Calculated properties

crystal  space group  system  theory  remark  result  experiment
PtAgCu2 (11-20)  R-3m  d_slab = 4.1 Å  PET-OMat-S (machine-learned potential)  -  E_surf 1.48 J/m2  -
Zr3Ni2Si4  C2/m  -  r²SCAN  -  unit-cell edge length a 9.682 Å; cell length b 3.920 Å; c 7.672 Å  -
InAl4P4As  R3m  (11-20) surface, 7.9 Å film  r²SCAN  -  IP 5.83 eV  -
ordered Hf0.25Zr0.75Se2  R-3m  2D sheet, number of layers: 1  HISS+SOC  -  CBM effective mass 0.35 m₀  -
ZrSnO4 (110)  C2/c  d_slab = 9.2 Å  DFT-LDA  -  electron affinity (EA) 3.76 eV  -
In3AlGaP2As3  Pm  -  MACE-MPA-0 (machine-learned potential)  -  average volume per atom 26.0 A^3/atom  -
Mn5FeCo6  Cmmm  neutral Co vacancy (next to 2 Fe and 6 Mn), 36-site supercell, all Δμ = 0 relative to the elemental phases  PET-OMat-S (machine-learned potential)  -  formation energy 1.66 eV  -
Cs3RhF6  R-3  -  HSE  -  calculated widest band gap in the vicinity of the Fermi level 4.728 eV; calculated energy gap between occupied and unoccupied states 4.728 eV  -
chalcopyrite copper aluminum telluride  -  Re incorporated on the Al sublattice, 1 in every 8 substituted  DFT-LDA  doubtful: it includes the strain energy of another functional's geometry  ΔE_sub 4.02 eV  -
Pd5AuIn3  P63/mcm  Cu incorporated on the Pd sublattice (14-fold site), 1 in every 20 substituted  r²SCAN  -  DOS near EF (about ±0.4 eV) 0.339 states/eV per atom  -
Zr2NbRh  P4/mmm  -  r2SCAN+rVV10  -  DOS near EF (about ±0.4 eV) 0.934 states/eV per atom  -
FeZn2  Cmcm  (001) surface, 10.5 Å film  HSE  doubtful: it includes the strain energy of another functional's geometry  E_surf 1.17 J/m2  -
HgCoS2  R-3m  -  BEEF-vdW  -  DOS near EF (about ±0.4 eV) 0.492 states/eV per atom  -
ZnV2O6  C2  -  HSE  -  calculated widest band gap in the vicinity of the Fermi level 4.105 eV; calculated energy gap between occupied and unoccupied states 4.105 eV  ZnV2O6 (C2/m): band gap = 2.09 eV (powder, diffuse reflectance)
Ag6Al (0001)  R-3  d_slab = 7.0 Å  HSE  -  work function φ 4.56 eV  -
KRhSe2  R3m  (11-20) surface, 5.7 Å film  mBEEF  -  IP 3.79 eV  -